Simulation summary

According to DFT-PBE, cubic TiAgGa$_{2}$ in No. 225 (remark: without LO-TO splitting) has a highest phonon wavenumber at q = 0 (without LO–TO splitting) of 190 1/cm.
According to SevenNet-0+D3(BJ) (machine-learned potential), trigonal InGa$_{3}$Te$_{2}$Se$_{2}$ in No. 156 (-1.6% biaxial strain in the (0001) plane) (remark: without LO-TO splitting) has a highest phonon wavenumber at q = 0 (without LO–TO splitting) of 270 1/cm.
According to DFT-PBEsol, cubic Ba$_{2}$ZnTeO$_{6}$ in No. 225 (+2% biaxial strain in the (001) plane, other dimensions held) (remark: without LO-TO splitting) has a highest phonon wavenumber at q = 0 (without LO–TO splitting) of 647 1/cm.
At the DFT-PBEsol level, MgAl$_{2}$O$_{4}$ spinel in No. 227 (-1.5% biaxial strain in the (001) plane) (remark: without LO-TO splitting) shows a highest phonon wavenumber at q = 0 (without LO–TO splitting) of 757 1/cm. As measured, unstrained MgAl2O4 (cubic spinel, Fd-3m) has a highest zone-centre phonon of 768 cm⁻¹ (single crystal, confocal Raman).
According to GFN1-xTB (tight binding), rhombohedral Ag$_{3}$CuCl$_{2}$Br$_{2}$ in No. 166 (remark: without LO-TO splitting) has a highest phonon wavenumber at q = 0 (without LO–TO splitting) of 235 1/cm.
According to GFN1-xTB (tight binding), In4NP2As in R3m (remark: without LO-TO splitting) has a highest phonon wavenumber at q = 0 (without LO–TO splitting) of 403 1/cm.
At the DFT-PBE level, VPd3 in Pm-3m (remark: not the ground state; without LO-TO splitting) shows a highest phonon wavenumber at q = 0 (without LO–TO splitting) of 207 1/cm.
According to DFT-PBE, orthorhombic VWC$_{2}$ in No. 25 (remark: without LO-TO splitting) has a highest phonon wavenumber at q = 0 (without LO–TO splitting) of 632 1/cm.
At the DFT-PBEsol level, L21 LaCu$_{2}$In (-4.5% uniaxial strain along [111]) (remark: without LO-TO splitting) shows a highest phonon wavenumber at q = 0 (without LO–TO splitting) of 165 1/cm.
At the PET-OMAD-S (machine-learned potential) level, cubic SrTiO3 in Pm-3m (-3% biaxial strain in the (111) plane, other dimensions held) (remark: without LO-TO splitting) shows a highest phonon wavenumber at q = 0 (without LO–TO splitting) of 613 1/cm. When unstrained SrTiO3 (cubic perovskite, Pm-3m) is measured, the highest zone-centre phonon is 544 cm⁻¹ (single crystal, 300 K, infrared ellipsometry).
According to DFT-PBEsol, Gd2O2Se in I4/mmm (on the lattice of Gd2O2Te) (remark: without LO-TO splitting) has a highest phonon wavenumber at q = 0 (without LO–TO splitting) of 482 1/cm.
At the PET-MAD-S 1.6+D3(BJ) (machine-learned potential) level, antifluorite K$_{2}$Se (remark: without LO-TO splitting) shows a highest phonon wavenumber at q = 0 (without LO–TO splitting) of 130 1/cm.
According to DFT (LDA), cubic ordered InSb$_{0.25}$P$_{0.75}$ in No. 215 (+2.4% biaxial strain in the (001) plane, other dimensions held) (remark: without LO-TO splitting) has a highest phonon wavenumber at q = 0 (without LO–TO splitting) of 284 1/cm.
At the EAM (force field) level, orthorhombic Pd$_{2}$Ni$_{5}$ in No. 71 (remark: without LO-TO splitting) shows a highest phonon wavenumber at q = 0 (without LO–TO splitting) of 279 1/cm.
According to PET-OMat-S (machine-learned potential), a free-standing 2D crystal of Ge (remark: without LO-TO splitting) has a highest phonon wavenumber at q = 0 (without LO–TO splitting) of 281 1/cm.
According to DFT-PBE, rhombohedral CsNbO$_{3}$ in No. 160 (remark: without LO-TO splitting) has a highest phonon wavenumber at q = 0 (without LO–TO splitting) of 682 1/cm.